Simulation summary

Bi3Se4 (R-3m), Zr substituting for Bi (site 2 of 2), 1 in 12
functional: BEEF-vdW
density of states within about 0.4 eV of the Fermi level: 0.531 states/eV per atom

Yb2InGe2 (P4/mbm), Cd substitutional on In, 1 in 6
functional: GGA-PBEsol
remark: doubtful: two programs disagree under PBEsol
density of states within about 0.4 eV of the Fermi level: 4.539 states/eV per atom

MgYIr4 (F-43m), Pt substitutional on Ir, 3.12% Pt
functional: HSE
density of states within about 0.4 eV of the Fermi level: 0.599 states/eV per atom

Pt4CoCuAl6 (I4/mmm)
functional: r²SCAN
density of states within about 0.4 eV of the Fermi level: 0.339 states/eV per atom

Fe2AlB2 (P4/mbm), Pb substituting for Al, 1 in 6
functional: GGA-PBEsol
density of states within about 0.4 eV of the Fermi level: 0.500 states/eV per atom
spin polarisation near the Fermi level: -22.96 %
net spin moment of the cell: 13.79 μB
largest spin moment on one atom: 1.197 μB

Mg2Pt9Ni (P4/mmm), neutral Pt-on-Mg antisite, 48-atom cell
functional: r²SCAN
density of states within about 0.4 eV of the Fermi level: 0.890 states/eV per atom
spin polarisation near the Fermi level: -14.07 %
largest spin moment on one atom: 1.013 μB

Co5Ni3Ag2 (P3m1)
functional: HSE12s
density of states within about 0.4 eV of the Fermi level: 0.265 states/eV per atom
spin polarisation near the Fermi level: -15.21 %
largest spin moment on one atom: 2.417 μB

Cu6ZnGa (P-6m2), neutral Cu vacancy (site 2 of 2), 24-atom cell
functional: mBEEF
density of states within about 0.4 eV of the Fermi level: 0.270 states/eV per atom

Fe15Ni (Pm-3m), Co substituting for Fe (site 4 of 4), 1 in 30
functional: OFR2
density of states within about 0.4 eV of the Fermi level: 0.829 states/eV per atom
spin polarisation near the Fermi level: -11.24 %
net spin moment of the cell: 76.24 μB
largest spin moment on one atom: 2.606 μB

Ca3Mg2Au3 (P-31m)
functional: r²SCAN
density of states within about 0.4 eV of the Fermi level: 0.514 states/eV per atom

Ti7Sn4 (R-3m)
functional: r²SCAN
density of states within about 0.4 eV of the Fermi level: 0.960 states/eV per atom

Ag4BiSb (F-43m), neutral Ag vacancy, 24-atom cell
functional: r2SCAN+SOC
density of states within about 0.4 eV of the Fermi level: 0.394 states/eV per atom

LuFe4Al8 (I4/mmm)
functional: r²SCAN
density of states within about 0.4 eV of the Fermi level: 0.463 states/eV per atom
spin polarisation near the Fermi level: -39.40 %
largest spin moment on one atom: 1.962 μB
observed: ordered moment = 1.3 μB (for Fe)

TiMo2Mn (F-43m), Ni substitutional on Mn, 1 in 8
functional: GGA-PBEsol
density of states within about 0.4 eV of the Fermi level: 0.718 states/eV per atom

Ba4SnP (P4/mmm)
functional: HISS
density of states within about 0.4 eV of the Fermi level: 0.429 states/eV per atom

TiAu2 (I4/mmm), Mg substitutional on Ti, 20% Mg
functional: N12
density of states within about 0.4 eV of the Fermi level: 0.609 states/eV per atom
net spin moment of the cell: 0.000 μB
largest spin moment on one atom: 0.000 μB